- monoclinic ordered In$_{0.25}$Ga$_{0.75}$Se (space group No. 8), +0.8% (100) biaxial strain: r²SCAN+D3(BJ) volume 26.0 Å³ per atom
- β-BiI (space group No. 12): PBEsol+D3(BJ) calculated smallest direct gap 0.656 eV [measured: band gap 0.12 eV (at 316 K, by angle-resolved photoemission, on a single crystal)]
- orthorhombic Ag$_{2}$SO$_{4}$ (space group No. 70), -2% (100) biaxial strain: HSE06@PBE calculated smallest direct gap 3.296 eV
- monoclinic Sc$_{5}$AlN$_{6}$ (space group No. 12): PBEsol lattice constant a 13.61 Å, lattice constant b 3.119 Å, lattice constant c 6.225 Å, density 4.336 g/cm³, mean distance to the nearest neighbour 2.174 Å, β of the conventional cell 103.2 °